When Ca4CoO5 (space group R3m) is calculated with r2SCAN+U+rVV10 (remark: the magnetic order is undecided), the largest atom-resolved magnetic moment is 2.60 Bohr magnetons and the magnetization is 0.00 T.

We ran r2SCAN on TiMnB (space group Pnma) and found that its largest atom-resolved magnetic moment is 2.06 Bohr magnetons, its magnetization is 0.00 T, its abs((N_↑ − N_↓)/(N_↑ + N_↓)) at EF is 0.0 % and its min(E_non-FM) − EFM is -25.2 meV per magnetic atom.

When Gd3CNF2 (space group P-3m1) is calculated with r2SCAN+rVV10, the largest atom-resolved magnetic moment is 6.94 Bohr magnetons, the magnetization is 2.23 T and the min(E_non-FM) − EFM is 2 meV per magnetic atom.

When LaGdI6 (space group R3) is calculated with r2SCAN+rVV10, the crystal density is 4.87 g/cm3, the formation energy ΔEcp relative to the most competing phases is 38 meV atom⁻¹ and the cohesive energy Ec is 3.80 eV per atom.

In the lab, LiBeP (P4/nmm) shows a volume of 13.15 Å³/atom (diffraction). When LiBeP (space group P4/nmm) is calculated with r2SCAN+rVV10, the atomic volume is 12.9 Å³/atom.

We ran r2SCAN on MgOsF6 (space group R-3) and found that its bulk modulus K is 27 GPa.

Experiment gives AgFeO2 (R-3m) a Néel temperature of 15 K (by neutron diffraction). We ran r2SCAN+U fit to orders, Monte Carlo on silver iron oxide (space group Pna2_1) (transition: Néel) and found that its Néel temperature TN from a fit to the energies of magnetic orderings is 671 K.

We ran r2SCAN on TiWB2 (space group Pmc2_1) and found that its formation energy per atom is -0.82 eV per atom.

When Pb2La2O7 (space group Fd-3m) is calculated with HSE06 with spin-orbit coupling, the calculated Eg is 2.10 eV.

When TiFeBC (space group Cmcm) is calculated with r2SCAN, the crystal density is 5.67 g/cm3, the formation energy ΔEcp relative to the most competing phases is 86 meV atom⁻¹, the cohesive energy Ec is 6.37 eV per atom and the density of states at the Fermi level is 0.29 per eV per atom.

We ran r2SCAN+U on Rb2LiFeMo3O12 (space group Pnma) and found that its magnetic moment per atom is 0.00 μB per atom.

We ran HSE06 on RbBi2IF6 (space group P-3m1) and found that its calculated smallest direct band-gap energy Eg,dir is 4.09 eV.